DFT results

Cs2Ge2Cl3Br3 [Cm] by PBE => calculated E_gap 0.29 eV
orthorhombic Zr2PbSrO6 [Pmm2], +0.8% biaxial strain in the (010) plane by PBE => calculated E_gap 3.39 eV
hexagonal CuBaP [P6_3/mmc], on the lattice of SrCuP by PBE => calculated E_gap 0.00 eV
hexagonal TiCuN2 [P6_3/mmc] by PBEsol => calculated E_gap 0.00 eV
rhombohedral FeBr3 [R-3], +2.4% biaxial strain in the (0001) plane by HSE03 => calculated E_gap 1.92 eV
wurtzite GaP [P6_3mc] by PBE => calculated E_gap 1.28 eV; vs measured: GaP (P63mc): band gap 2.19 eV (nanostructure, film, 10 K, photoluminescence excitation)
rhombohedral MgGeN2 [R3m] by HSE06@PBE => calculated E_gap 1.47 eV; vs measured: MgGeN2 (Pna21): band gap 4.28 eV (film, optical transmittance)
Pb2SnTiO6 [Fm-3m] by WC => calculated E_gap 2.40 eV
monoclinic In3PAsSb [Cm] by PBE => calculated E_gap 0.00 eV
tetragonal SnTiCa2O6 [P4/mmm] by LDA => calculated E_gap 3.01 eV
monoclinic ZnSnSi2O6 [C2/c], +1.5% biaxial strain in the (100) plane by HSE06@PBE => calculated E_gap 4.22 eV
cubic LaAlO3 [Pm-3m], +4.5% biaxial strain in the (111) plane by GW (G₀W₀@PBE) => calculated E_gap 4.36 eV; vs measured: unstrained LaAlO3 (amorphous): band gap 5.6 eV